Calculated properties

| formula | symmetry | theory | theoretical VBM–CBM gap [eV] | lab value |
|---|---|---|---|---|
| BeLi2F4 | Pnma, orthorhombic | HSE06 | 11.1 | - |
| Ti4AlN5 | I4/mmm, tetragonal | r2SCAN | 0.0 | - |
| Sr2H6BI | Pmm2, orthorhombic | HSE06 | 4.5 | - |
| CuZr2 | I4/mcm, tetragonal | r2SCAN | 0.0 | CuZr2 (I4/mmm): band gap = 0 eV (a metal, no gap) |
| CsLi2O3H3 | P21/m, monoclinic | r2SCAN | 5.1 | - |
| ordered Sr0.5Ca0.5As | P-62m, hexagonal | HSE06 | 0.7 | - |
| Pd6LuNaB2 | Fm-3m, cubic | r2SCAN | 0.0 | - |
| Be | P-3m1, trigonal | r2SCAN | 0.0 | Be (P63/mmc): band gap = 0 eV (a metal, no gap) |
| RbInO2 | R-3m | HSE06 | 3.6 | - |
| TiMgSb2O6 | R3m, rhombohedral | HSE06 | 4.1 | - |
| Re7Sr4O28Cl | P1, triclinic | HSE06 | 3.6 | - |
| SnPbF4 | P2/c, monoclinic | HSE06 | 4.3 | SnPbF4 (fluorite, Fm-3m): band gap = 3.5 eV (quenched to room temperature) |
| MgLi2SiTe4 | I-4, tetragonal | r2SCAN | 2.1 | - |
| TlSb2 | Imma, orthorhombic | r2SCAN | 0.0 | - |
| IrThGe | Pnma, orthorhombic | r2SCAN | 0.0 | - |
| Zr2N2Se | P63/mmc, hexagonal | DD-r²SCANH with spin-orbit coupling | 1.2 | - |
| InSnCl3 | R-3 | HSE06 | 3.3 | - |
| MgH2 | R3 | HSE06 | 5.0 | - |
| MnSrAsF | P4/nmm, tetragonal | HSE06 | 1.9 | - |
| Rb2ZrO3 | Cmc21 | r2SCAN | 3.6 | - |
| ZnI2O6 | P21, monoclinic | r2SCAN | 3.7 | optical gap = 3.9 eV (at room temperature, by optical absorption) |
| CuGaTe2 | P-42c | HSE06 | 0.7 | CuGaTe2 (chalcopyrite, I-42d): band gap = 1.24 eV (direct) |
| Ga2CaAs2 | R-3m, rhombohedral | HSE06 | 0.4 | - |
| KTaS2 | P63/mmc | HSE06 | 1.2 | - |